When In2La2BaS7 in #55 is calculated with DFT-HSE06, the calculated least direct gap is 2.30 eV. When hexagonal LaBr3 in #176 is calculated with revPBE, the energy of formation is -1.97 eV per atom. Experiment gives it a formation enthalpy of -907.3 kJ/mol, or -2.351 eV/atom (powder, 298.15 K, solution calorimetry in HCl). When NH4Cl phase III is calculated with DFT-PBE, the energy of formation is -0.61 eV per atom. When NH4Cl (sal ammoniac, Pm-3m) is measured, the formation enthalpy is -75.15 kcal/mol. When AlBr3 in #14 is calculated with r2SCAN+D4, the lattice constant a is 7.501 Å, the lattice constant b is 6.993 Å, the lattice constant c is 10.199 Å and the cell angle β is 96.90 degrees. When LiCuVO4 in Imma is calculated with r2SCAN0, the spin moment of Cu is 0.80 μB. When it is measured, the ordered moment is 0.31 μB (for Cu, by neutron diffraction, on a single crystal). When cubic perovskite IrBaO3 is calculated with r2SCAN+D4, the volume is 13.0 Å³ per atom. Measurements on it find a volume of 13.79 Å³/atom (diffraction). We ran DFT-HSE06 on Ba2YInTe5 in Cmc21 and found that its calculated least direct gap is 1.47 eV. When it is measured, the band gap is 1.36 eV (powder, diffuse reflectance). When La10OSe14 in #142 is calculated with r2SCAN+rVV10, the cohesive energy is 5.79 eV per atom. We ran DFT-r2SCAN on ZnLiPO4 in #9 (remark: of the electrons alone, at long wavelengths) and found that its refractive index is 1.60 and its birefringence is 0.0106. When Ni2TiAl in Fm-3m is calculated with AM05, the lattice constant a is 5.825 Å. Measurements on it find a = 5.87 Å (Cu2AlMn type (L21)). We ran RPBE on iron pyrite (FeS2) and found that its longitudinal speed of sound is 7.97 km/s, its transverse speed of sound is 5.09 km/s and its Debye temperature is 696 K. Experimentally, it has a longitudinal speed of sound of 8000 m/s (pyrite, average P-wave velocity of mineral), a transverse speed of sound of 5.05 km/s (pyrite) and a Debye temperature of 645 K (from Debye-type fit to thermal expansion). We ran vdW-DF-cx on RbSb in #19 and found that its lattice constant a is 7.207 Å, its lattice constant b is 7.243 Å and its lattice constant c is 12.792 Å. When RbSb (P212121) is measured, a = 7.315, b = 7.197, c = 12.815 Å (on the paper's own axes). When HgIn2S4 in Fd-3m is calculated with DFT-PBE, the energy of formation is -0.47 eV per atom. We ran DFT (LDA) on Na in #229 and found that its volume is 33.3 Å³ per atom. Experiment gives it a volume of 39.49 Å³/atom (293 K, diffraction). We ran rev-vdW-DF2 on GdCd4O(BO3)3 in Cm and found that its calculated least direct gap is 2.14 eV. We ran HLE17 on BiPS4 in Ibca (on the r2SCAN+rVV10 structure) and found that its calculated band gap is 2.03 eV. When Sr in Fm-3m is calculated with B3LYP, the elastic constant C33 is 12.9 GPa, the elastic constant C44 is 4.4 GPa and the elastic constant C66 is 4.4 GPa. Experimentally, it has a C44 of 9.9 GPa (from measured phonon spectra). We ran r2SCANh on Ge and found that its TO phonon at Γ is 303 cm⁻¹ and its LO phonon at Γ is 303 cm⁻¹. When it is measured, the zone-centre TO phonon is 300.7 cm⁻¹ (diamond, single crystal, 298 K, Raman scattering) and the zone-centre LO phonon is 9.02 THz (diamond). When zinc-blende CuBr is calculated with AM05, the energy of formation is -0.19 eV per atom. As measured, it has a formation enthalpy of -104.6 kJ/mol (sphalerite). When CsYZnSe3 in Cmcm (on the r2SCAN+rVV10 structure) is calculated with QSGW, the calculated band gap is 4.34 eV. As measured, CsYZnSe3 (Cmcm) has a band gap of 2.41 eV ((010) face, optical). When Sr2SnSe5 in P21212 (on the r2SCAN+rVV10 structure) is calculated with HLE17, the calculated band gap is 1.24 eV. When calcite CaCO3 is calculated with BEEF-vdW, the elastic constant C33 is 82.1 GPa, the elastic constant C44 is 31.0 GPa and the elastic constant C66 is 44.8 GPa. When it is measured, the C33 is 84.3 GPa (calcite, single crystal), the C44 is 33.5 GPa (calcite) and the C66 is 46 GPa (Brillouin scattering). When InAgCs2Cl6 double perovskite in #225 is calculated with DFT-PBEsol, the volume is 28.0 Å³ per atom. As measured, it has a volume of 28.68 Å³/atom (213 K, diffraction). When CdI2-type MgI2 is calculated with r2SCAN+rVV10, corrected for spin-orbit coupling, the energy of formation is -1.20 eV per atom. Experimentally, it has a formation enthalpy of -1.258 eV/atom (quoted from a thermochemical compilation).